First-principles data

When GaBAl2N4 in No. 6 is calculated with HSE06@PBE, the calculated electronic band gap is 5.09 eV.

When the (100) surface of HfZrN2 in Pmmn (7.9 Å film) is calculated with DFT-PBEsol, the calculated electronic band gap is 0.00 eV.

We ran DFT-r2SCAN on the (110) surface of InN in F-43m (7.1 Å film) and found that its calculated electronic band gap is 0.81 eV. In experiments on bulk InN (zincblende, F-43m), the band gap is 0.61 eV (direct).

We ran r2SCAN0 on CaMgNi4O8 in No. 82 and found that its calculated electronic band gap is 2.83 eV.

When Li9Bi2Sb in Immm is calculated with BLYP, the calculated electronic band gap is 0.64 eV.

When a (001) slab of rock-salt rubidium chloride (d_slab = 9.8 Å) is calculated with DFT-PBE, the calculated electronic band gap is 4.81 eV. As measured, bulk RbCl (Fm-3m) has a band gap of 8.3 eV.

We ran r2SCAN+D3(BJ) on zinc-blende CdTe in F-43m and found that its calculated electronic band gap is 1.21 eV. As measured, CdTe (F-43m) has a band gap of 1.45 eV (bulk).

When InGaAlAsSb2 in No. 8 is calculated with DFT-PBE (remark: doubtful: the gap is so narrow that the bands may be crossed or inverted), the calculated electronic band gap is 0.05 eV.

We ran DFT-PBEsol on KAgTe in No. 129 and found that its calculated electronic band gap is 0.73 eV.

We ran DFT-PBE on the (001) surface of Na2CuInP2 in P-4m2 (7.1 Å film) and found that its calculated electronic band gap is 0.15 eV.

We ran WC on Sn3Si5 in P-43m and found that its calculated electronic band gap is 0.45 eV.

When Ga3P2As in No. 119 is calculated with MS2, the calculated electronic band gap is 1.71 eV.

When wolframite indium orthotantalate in No. 13 is calculated with HSE06@PBE, the calculated electronic band gap is 5.46 eV.

When the (010) surface of GeSi2N4 in P21/m (7.4 Å film) is calculated with PBEsol+D3, the calculated electronic band gap is 0.99 eV.

We ran DFT-PBE on Ir4Al3Ga in No. 229 and found that its calculated electronic band gap is 0.00 eV.

When a (001) slab of B-tantalum(V) oxide (d_slab = 8.0 Å) is calculated with optB86b-vdW, the calculated electronic band gap is 3.01 eV. Experiment gives Ta2O5 (phase not stated) a band gap of 4.0 eV (n-type).

When LaAu3SiAl in P2/m is calculated with DFT (LDA), the calculated electronic band gap is 0.00 eV.

We ran DFT-PBE on the (100) surface of TiMoGe2Si2 in C2 (8.4 Å film) and found that its calculated electronic band gap is 0.00 eV.

When the (11-20) surface of Zn2SSe in P3m1 (3.9 Å film) is calculated with HSE06@PBE, the calculated electronic band gap is 3.94 eV.

When FeCoPtNi in P4mm is calculated with DFT-r2SCAN, the calculated electronic band gap is 0.00 eV.

When Zr2Ag in I4/mmm is calculated with PBEsol+SOC, the calculated electronic band gap is 0.00 eV.

We ran HSE06@PBE on the (010) surface of monoclinic Ga2S3 in Cc (12.8 Å film) and found that its calculated electronic band gap is 2.77 eV. Experiment gives bulk Ga2S3 (Cc) a band gap of 3.2 eV.

We ran HSE06@PBE on a freestanding sheet of boron nitride in No. 187 (2-layer slab) and found that its calculated electronic band gap is 5.72 eV. In experiments on BN (P-6m2), the optical gap is 5.83 eV (film, 1 layer, UV-vis absorption).

When a (100) slab of Mn2FeGe in No. 40 (d_slab = 6.2 Å) is calculated with DFT-PBE, the calculated electronic band gap is 0.00 eV.

When BePbAs2 in No. 160 is calculated with DFT-PBEsol, the calculated electronic band gap is 0.00 eV.

We ran HSE06@PBE on SnGeO4 in No. 11 and found that its calculated electronic band gap is 3.06 eV.

When a freestanding sheet of Sb2OTe2 in No. 12 (1-layer) is calculated with PBE+D3(BJ), the calculated electronic band gap is 0.79 eV.

We ran DFT-HSE06 on NbVO5 in No. 8 and found that its calculated electronic band gap is 3.19 eV.

We ran revPBE on ZnTeO4 in Pnma and found that its calculated electronic band gap is 1.21 eV.

We ran HSE06@PBE on a (0001) slab of rh-indium sesquioxide (d_slab = 12.1 Å) and found that its calculated electronic band gap is 2.71 eV. Experimentally, bulk In2O3 (rhombohedral (corundum-type), from the matched diffraction card and hexagonal indexing, R-3c) has an optical gap of 3.08 eV (powder, UV-visible absorption).

We ran DFT (LDA) on YSc3AlGaN6 in No. 5 and found that its calculated electronic band gap is 0.89 eV.

We ran DFT-PBEsol on a (110) slab of Ti2RuCu in No. 123 (d_slab = 4.3 Å) and found that its calculated electronic band gap is 0.00 eV.